Simulation summary

When LaNi9Si2 (space group I41/amd) is calculated with r2SCAN meta-GGA, the Vzz(La) is 3.28 ×10²¹ V/m², the asymmetry parameter η of the La EFG tensor is 0.00, the La quadrupolar coupling constant CQ (absolute value) is 16.4 MHz, the max. NQR freq. (La) is 3.51 MHz, the Vzz(Si) is 2.60 ×10²¹ V/m² and the asymmetry parameter η of the Si EFG tensor is 0.09.
When Ni8Al2P (space group Immm) is calculated with r2SCAN meta-GGA, the Vzz(Al) is -0.74 ×10²¹ V/m², the asymmetry parameter η of the Al EFG tensor is 0.09, the Al quadrupolar coupling constant CQ (absolute value) is 2.64 MHz, the max. NQR freq. (Al) is 0.790 MHz, the Vzz(P) is 5.42 ×10²¹ V/m² and the asymmetry parameter η of the P EFG tensor is 0.15.
We ran r2SCAN meta-GGA on Ti3VC2As2 (space group P3m1) and found that its Vzz(V) is -0.97 ×10²¹ V/m², its asymmetry parameter η of the V EFG tensor is 0.00, its V quadrupolar coupling constant CQ (absolute value) is 1.22 MHz and its max. NQR freq. (V) is 0.261 MHz.
We ran r2SCAN meta-GGA on Y(CO3)F (space group P-62m) and found that its Vzz(Y) is 1.41 ×10²¹ V/m², its asymmetry parameter η of the Y EFG tensor is 0.33, its Vzz(C) is 3.27 ×10²¹ V/m² and its asymmetry parameter η of the C EFG tensor is 0.04.
When Zr2Pt2Al (space group P4/mbm) is calculated with r2SCAN meta-GGA, the Vzz(Zr) is 7.60 ×10²¹ V/m², the asymmetry parameter η of the Zr EFG tensor is 0.32, the Zr quadrupolar coupling constant CQ (absolute value) is 32.3 MHz, the max. NQR freq. (Zr) is 9.51 MHz, the Vzz(Al) is 1.60 ×10²¹ V/m² and the asymmetry parameter η of the Al EFG tensor is 0.00.
We ran r2SCAN+rVV10 on C12H11Br2NO4 (space group P-1) and found that its Vzz(N) is -8.81 ×10²¹ V/m², its asymmetry parameter η of the N EFG tensor is 0.21, its N quadrupolar coupling constant CQ (absolute value) is 4.36 MHz and its max. NQR freq. (N) is 3.50 MHz.
When MoB3 (space group R-3m) is calculated with r2SCAN meta-GGA, the Vzz(Mo) is 3.91 ×10²¹ V/m², the asymmetry parameter η of the Mo EFG tensor is 0.00, the Mo quadrupolar coupling constant CQ (absolute value) is 2.08 MHz, the max. NQR freq. (Mo) is 0.624 MHz, the Vzz(B) is 0.71 ×10²¹ V/m² and the asymmetry parameter η of the B EFG tensor is 0.22.
As measured, SrSnO3 (Pnma) has a field gradient asymmetry of 0.73 (for Sr, by nuclear magnetic resonance) and a quadrupole coupling of 31.6 MHz (for Sr, for ⁸⁷Sr, by nuclear magnetic resonance). When tetragonal perovskite SrSnO3 is calculated with r2SCAN meta-GGA, the Vzz(Sr) is -6.15 ×10²¹ V/m², the asymmetry parameter η of the Sr EFG tensor is 0.00, the Sr quadrupolar coupling constant CQ (absolute value) is 45.4 MHz, the max. NQR freq. (Sr) is 7.56 MHz, the Vzz(Sn) is 1.50 ×10²¹ V/m² and the asymmetry parameter η of the Sn EFG tensor is 0.00.
We ran r2SCAN+U on Na2TiVO5 (space group Cmc21) and found that its Vzz(Ti) is 3.98 ×10²¹ V/m², its asymmetry parameter η of the Ti EFG tensor is 0.03, its Ti quadrupolar coupling constant CQ (absolute value) is 23.8 MHz, its max. NQR freq. (Ti) is 5.10 MHz, its Vzz(V) is 4.24 ×10²¹ V/m² and its asymmetry parameter η of the V EFG tensor is 0.29.
When ordered AgGaTe0.5S1.5 (space group C2) is calculated with r2SCAN meta-GGA, the Vzz(Ag) is 5.04 ×10²¹ V/m², the asymmetry parameter η of the Ag EFG tensor is 0.44, the Vzz(Ga) is 0.47 ×10²¹ V/m², the asymmetry parameter η of the Ga EFG tensor is 0.74, the Ga quadrupolar coupling constant CQ (absolute value) is 1.95 MHz and the max. NQR freq. (Ga) is 1.06 MHz.
When FePtGaO6 (space group P-31c) is calculated with r2SCAN+U, the Vzz(Fe) is -0.29 ×10²¹ V/m², the asymmetry parameter η of the Fe EFG tensor is 0.00, the Vzz(Ga) is 1.74 ×10²¹ V/m², the asymmetry parameter η of the Ga EFG tensor is 0.00, the Ga quadrupolar coupling constant CQ (absolute value) is 7.17 MHz and the max. NQR freq. (Ga) is 3.59 MHz.
When Sc2SbTe (space group R-3m) is calculated with r2SCAN+rVV10, the Vzz(Sc) is 0.14 ×10²¹ V/m², the asymmetry parameter η of the Sc EFG tensor is 0.00, the Sc quadrupolar coupling constant CQ (absolute value) is 0.732 MHz, the max. NQR freq. (Sc) is 0.157 MHz, the Vzz(Sb) is 0.44 ×10²¹ V/m² and the asymmetry parameter η of the Sb EFG tensor is 0.00.